First-principles data

B₂TaNbO₈ (space group Pmma, orthorhombic), 2/2 superlattice | SevenNet-0 (machine-learned potential) | bulk modulus: 247 GPa
hexagonal Gd2O3 (space group P-3m1) | r²SCAN | net magnetic moment: 2.8 μB per atom
InAl₂N₂Sb (space group Imm2, orthorhombic) | PBEsol | density: 5.338 g/cm³ | mean distance to the nearest neighbour: 2.142 Å | lattice constant a: 3.134 Å | lattice constant b: 12.11 Å | lattice constant c: 5.221 Å | mean distance from Al to its 3 nearest neighbours: 1.865 Å
wurtzite gallium nitride | HSE06@PBE | theoretical band gap: 2.9 eV [experiment: band gap = 3.36 eV (300 K, direct)]
silver gallium oxide (space group P3m1, trigonal) | r²SCAN | density of states within about 0.4 eV of the Fermi level: 0.123 states/eV per atom
indium monosulfide, nanosheet, 2L, θ = 0°, S-over-hollow registry | PBEsol+D3 | ionization potential: 6.2 eV
ferroelectric lithium tantalate (space group R3c, rhombohedral) | PBEsol | volume: 10 Å³ per atom [experiment: volume = 10.57 Å³/atom (293 K, diffraction)]
molybdenum trioxide (space group Pm3̄m, cubic) | LAK | volume: 14 Å³ per atom [experiment: MoO3 (Pnma): volume = 12.68 Å³/atom (293 K, diffraction)]